Compound; Space group; System; Functional; Remark; Result; measured
Ca2CdZnTe2Se2; Pmm2; -; PBEsol+D3(BJ)+SOC; doubtful; hole effective mass (harmonic mean over directions) 1.163 mₑ; -
AlIr2ZrCa; I-4m2; -; DFT-HSE06; -; lowest zone-center optical phonon frequency (negative if imaginary) 105.6 cm-1; -
TiSi2-type Al2Ru; -; under uniaxial strain of +1.5% in the [010] direction, other dimensions fixed; DFT-PBEsol; -; lowest zone-center optical phonon frequency (negative if imaginary) 132.3 cm-1; -
Sn4AsI3Br2; C2/m; -; DFT-PBEsol; -; "Voigt–Reuss–Hill shear modulus 10.81 GPa; aggregate Young's modulus Y (VRH) 27.11 GPa; maximum zone-centre phonon frequency ω_max of the modelled cell 156.0 cm-1; enthalpy of mixing ΔH_mix from the C2/m end members Sn4AsI5 and Sn4AsBr5 1.158 meV/atom; Poisson's ratio (Voigt–Reuss–Hill average) 0.254; longitudinal wave speed c_L in a polycrystal 2.509 km s⁻¹"; -
CuAu2Si; P4/mmm; -; vdW-DF3-opt1; -; V/N 15 Å³/atom; -
AlCuNiNb; F-43m; -; DFT-PBEsol; -; V/N 13 Å³/atom; -
Cu2CdSnS2Se2; Fmm2; -; DFT-PBEsol; -; formation energy from the elements -0.4 eV atom⁻¹; -
MgCdSi2As4; I-4; -; PET-OMAD-S (machine-learned potential); -; formation energy from the elements -0.2 eV atom⁻¹; -
In2S3; C2/c; -; DFT-PBEsol; doubtful; "average ε_∞ 9.360; orientationally averaged refractive index in the long-wavelength limit 3.059"; "In2S3 (I41/amd): electronic permittivity = 6.5; In2S3 (γ, P-3m1): refractive index = 3.06 (300 K, As-doped)"
Fe2RuCoSr2Si4; C222; -; DFT-r2SCAN; -; density of states within about 0.2 eV of the Fermi energy 0.602 states/eV per atom; -
Li2Rb2SiO4; C2/m; -; DFT-PBEsol; -; "lowest zone-center optical phonon frequency (negative if imaginary) -221.6 cm-1; average ε_∞ 3.491; orientationally averaged refractive index in the long-wavelength limit 1.868"; -
GaLi2LuS4; I-4; -; DFT-r2SCAN; -; V/N 22 Å³/atom; -
TiVCN; P4mm; -; MACE-MPA-0 (machine-learned potential); -; "Voigt–Reuss–Hill shear modulus 164.0 GPa; aggregate Young's modulus Y (VRH) 408.3 GPa; C11 523.4 GPa; C12 226.7 GPa; C13 120.7 GPa; C33 445.0 GPa"; -
AlCd2; P-62m; -; HISS; -; computed energy gap 0.0 eV; -
GaPdSrBa; R3m; -; DFT-r2SCAN; without LO-TO splitting; highest optical phonon frequency at Γ 172 cm-1; -
Hg5ZnS2Te4; P3m1; -; Stillinger-Weber (force field); -; "C44 15.41 GPa; Poisson's ratio (Voigt–Reuss–Hill average) 0.350; longitudinal wave speed c_L in a polycrystal 3.056 km s⁻¹; transverse elastic wave velocity in the polycrystal 1.467 km s⁻¹; elastic Debye temperature θ_D 158.7 K"; -
TiNa2TeO6; R3; -1.6% isotropic strain within the (0001) plane; DFT-r2SCAN; -; computed E_g (direct) 3.441 eV; -
Y2LuLaO6; Pm; -; DFT (LDA); -; enthalpy of mixing ΔH_mix from the P2/m end members LaYO3 and LuYO3 2.209 meV/atom; -
Al4Si; I4/m; -; DFT-r2SCAN; -; formation energy from the elements 0.1 eV atom⁻¹; -
Sn2GaAgBa; I-4m2; -; DFT-PBEsol; -; V/N 26 Å³/atom; -
HfSe2; Pbca; -; TASK; -; computed energy gap 1.7 eV; HfSe2 (1T): band gap = 1.1 eV (indirect)
Sn2CaSrTeS3; Pm; -; MS-B86bl; -; V/N 29 Å³/atom; -
SnSr2F8; C2/m; -; SevenNet-0 (machine-learned potential); -; bulk modulus K 52 GPa; -
HfTaNb; I4mm; -; DFT-HSE06; -; V/N 20 Å³/atom; -
In2CuLiTe2Se2; Fmm2; -; DFT-r2SCAN; doubtful; CBM effective mass 0.20 mₑ; -
LiCsCl2; P4/nmm; -; DFT (LDA); -; V/N 26 Å³/atom; -
KCsAsH; P3m1; fixed CsKPH cell; DFT-PBEsol; -; lowest zone-center optical phonon frequency (negative if imaginary) 57.25 cm-1; -
Mg2SrP2; P-3m1; -; PET-MAD-S 1.6 (machine-learned potential); -; V/N 23 Å³/atom; -
LaKS2; R-3m; -; revTPSS; -; V/N 29 Å³/atom; volume = 28.79 Å³/atom (300 K, diffraction)
Ba2Au4ZnGaIn2; C222; -1% biaxial strain in the (001) plane; DFT-PBEsol; -; V/N 24 Å³/atom; -
CuNO3; R-3c; -; DFT-PBEsol; -; "lowest zone-center optical phonon frequency (negative if imaginary) 108.6 cm-1; mean phonon thermal conductivity κ_ph at a temperature of 300 K 1.333 W/(m K); basal-plane (⊥ c) lattice thermal conductivity at T = 300 K 1.373 W/(m K); κ_ph ∥ c at 300 K 1.253 W/(m K); average κ_L at 300 K (isotopically pure) 1.337 W/(m K)"; -
PbCd4Se5; I-4; -; r2SCAN+SOC; -; computed E_g (direct) 1.885 eV; -